DFT results

When zinc-blende BeS (F-43m, no. 216) (+1% uniaxial strain along [110]) is calculated with PBEsol, the crystal density is 2.398 g cm⁻³, the average nearest-neighbor distance is 2.095 angstrom, the minimum distance from Be to its nearest neighbors is 2.095 angstrom, the maximum distance from Be to its first-shell neighbors is 2.102 angstrom and the average Poisson strain is -0.210 %. Experiment gives unstrained BeS (cubic, F-43m) a density of 2.36 g/cm³ (298 K). We ran PBEsol on TlGaPAs (R3m, no. 160) and found that its crystal density is 6.351 g cm⁻³, its average nearest-neighbor distance is 2.439 angstrom, its cell parameter a is 4.127 angstrom, its length of lattice vector c is 20.21 angstrom and its average Tl-site bond length (4 nearest neighbors) is 2.593 angstrom. When L12 LuPt3 is calculated with PBEsol, the crystal density is 19.34 g cm⁻³, the average nearest-neighbor distance is 2.847 angstrom, the cell parameter a is 4.027 angstrom and the average Lu-site bond length (12 nearest neighbors) is 2.847 angstrom. Experimentally, it has a = 4.027 Å (diffraction). When Li3Ca intermetallic (Pm-3m, no. 221) is calculated with PBEsol, the crystal density is 0.952 g cm⁻³, the average nearest-neighbor distance is 3.349 angstrom, the cell parameter a is 4.736 angstrom, the mean interatomic distance between calcium and its 12 nearest neighbouring atoms is 3.349 angstrom and the mean interatomic distance between lithium and its 12 nearest neighbouring atoms is 3.349 angstrom.